Simulation summary

Formula	Space group	expt.	Functional	Mean atomic volume [Å³/atom]
orthorhombic Ir-Sn compound Ir2Sn	#62	-	r2SCAN+SOC	16
tetragonal Zr3MoC4 (zirconium molybdenum carbide)	#139	-	HSE06 hybrid DFT	12
monoclinic La2Ti2SiO9	#12	volume = 12.42 Å³/atom (diffraction)	DFT (PBEsol)	12
tetragonal Mn-Fe-Ga compound Mn2FeGa3	#123	-	r2SCAN meta-GGA	13